Calculated properties

InB3N4 in P-6m2 was studied in rVV10, where its cell volume per atom equals 12.7 Å^3/atom.
Within WC, Pb2HfTiO6 in P4/mmm is found to have a cell volume per atom of 13.1 Å^3/atom.
Within PET-OMat-S+D3(BJ) (machine-learned potential), Sn₅MgO₆ in P4mm, #99 is found to have a cell volume per atom of 17.0 Å^3/atom.
TiCo₂Bi in Fm3̄m, #225 was studied in r²SCAN, where its cell volume per atom equals 14.4 Å^3/atom.
TiPt₂NiSi₄ in Pm, #6 (biaxially strained by +1.6% in the (010) plane) was studied in GGA-PBE, where its cell volume per atom equals 15.0 Å^3/atom.
NiAs-type NbS in P6₃/mmc, #194 (biaxially strained by +3% in the (0001) plane) was studied in MS2, where its cell volume per atom equals 16.0 Å^3/atom. In the lab, unstrained NbS (P63/mmc) shows a volume of 15.42 Å³/atom (diffraction).
Within PET-OMat-S (machine-learned potential), LuNiFeO4 in R3m (-2% biaxial strain in the (0001) plane) is found to have a cell volume per atom of 12.1 Å^3/atom.
Within GGA-PBE, MgSn₃O₄ in P4/mmm, #123 is found to have a cell volume per atom of 17.7 Å^3/atom.
GaSb in P6̄m2, #187 was studied in MACE-MPA-0 (machine-learned potential), where its cell volume per atom equals 23.8 Å^3/atom.
Within GGA-PBEsol, LaSc₅Al₂O₁₂ in Cm, #8 is found to have a cell volume per atom of 11.5 Å^3/atom.
wurtzite ZnO in P63mc (+1.5% uniaxial strain along [0001]) was studied in LDA, where its cell volume per atom equals 11.3 Å^3/atom. Measurements on unstrained ZnO (P63mc) find a volume of 11.90 Å³/atom (293 K, diffraction).
Within GGA-PBEsol, CuIn in R3̄m, #166 is found to have a cell volume per atom of 17.5 Å^3/atom.
MnZn3 in P63/mmc was studied in LDA, where its cell volume per atom equals 12.3 Å^3/atom. Experimentally, MnZn3 (Pm-3m) has a volume of 14.38 Å³/atom (diffraction).
Within GGA-PBEsol, ordered In₀.₅Ga₀.₅AlS₃ in Pm, #6 is found to have a cell volume per atom of 22.7 Å^3/atom.
Within GGA-PBE, Sr2SnTiO6 in P4/mmm is found to have a cell volume per atom of 13.1 Å^3/atom.
SnMgO₂ in P4mm, #99 (pressure: 4 GPa) was studied in LDA, where its cell volume per atom equals 14.7 Å^3/atom.
Within GGA-PBE, Zn₂AsI in R3m, #160 (pressure: 2 GPa) is found to have a cell volume per atom of 26.9 Å^3/atom.
KLaTi₂O₆ in Fm3̄m, #225 was studied in GGA-PBE, where its cell volume per atom equals 12.2 Å^3/atom.
ordered PtGe₀.₅Si₀.₅ in Pm, #6 (pressure: 4 GPa) was studied in PET-MAD-S 1.6 (machine-learned potential), where its cell volume per atom equals 15.4 Å^3/atom.
TiNiSi₂ in P4/mmm, #123 (uniaxial strain ε = +0.8% along [001]) was studied in GGA-PBEsol, where its cell volume per atom equals 12.5 Å^3/atom.
TiMo₄Cr₃N₈ in P3m1, #156 (pressure: 8 GPa) was studied in MACE-MPA-0 (machine-learned potential), where its cell volume per atom equals 9.2 Å^3/atom.
Within GGA-PBEsol, MnFe₂Pt₄Ni₅ in Pmmm, #47 (uniaxial strain ε = +2% along [100]) is found to have a cell volume per atom of 12.5 Å^3/atom.
Within LDA, RbC₈ in P6/mmm, #191 (uniaxial strain ε = +1% along [0001]) is found to have a cell volume per atom of 13.0 Å^3/atom.
rutile TiO₂ (pressure: 10 GPa) was studied in PET-MAD-S 1.6 (machine-learned potential), where its cell volume per atom equals 10.0 Å^3/atom. As measured, TiO2 (P42/mnm) at ambient pressure has a volume of 10.41 Å³/atom (diffraction).